First-principles data

crystal  symmetry  case  theory  remark  result  observed
PbSe  Cmcm  on the lattice of PbS  GW (G0W0@PBE)  doubtful  calculated band gap 0.68 eV  unstrained PbSe (halite, Fm-3m): band gap = 0.26 eV (298 K)
zinc  I-43d  -  PBEsol  -  density of states within about 0.2 eV of the Fermi level 0.320 states/eV per atom  -
hafnium oxide  P42/nmc  -  PBEsol  -  shear modulus (Hill average) 69.64 GPa; Young's modulus (Hill average) 187.3 GPa; elastic constant C11 387.8 GPa; elastic constant C12 239.7 GPa; elastic constant C13 73.08 GPa  HfO2 (P21/c): shear modulus = 109.2 GPa (powder, sonic resonance at room temperature); HfO2 (monoclinic, P21/c): Young's modulus = 240 GPa (298 K)
FeMn2Rb2O4  C2/c  -  PBE+U  -  formation energy -1.68 eV/atom  -
cubic Na3SbSe4  I-43m  -  PBEsol  -  Poisson's ratio (Hill average) 0.386; longitudinal speed of sound in a polycrystal 2.679 km/s; transverse speed of sound in a polycrystal 1.154 km/s; elastic Debye temperature 132.2 K  -
SnPbO2  P4mm  -  rev-vdW-DF2  -  volume 19.0 Å³/atom  -
cubic boron arsenide  -  -  rVV10  -  bulk modulus 127 GPa  bulk modulus = 148 GPa (zinc blende)
HfSi5C6  P3m1  -  SCAN  -  mean electron effective mass 0.88 m_e  -
GaIn3P2As2  Cm  +1% axial strain along [010] at fixed cross-section  r2SCAN  -  energy relative to the unstrained cell 0.899 meV/atom; uniaxial stress, positive in tension 1.169 GPa  -
β-cobalt aluminide  -  at a pressure of 15 GPa  revPBE  -  density of states within about 0.2 eV of the Fermi level 0.391 states/eV per atom; mean Fermi velocity 3.314 10⁵ m/s  -
Nb3MoO8  C222  -  PBE  doubtful: it includes the strain energy of another functional's geometry  formation energy -2.29 eV/atom  -
Te  Pm-3m  -  r2SCAN  -  volume 32.4 Å³/atom  Te (P3121): volume = 34.00 Å³/atom (diffraction)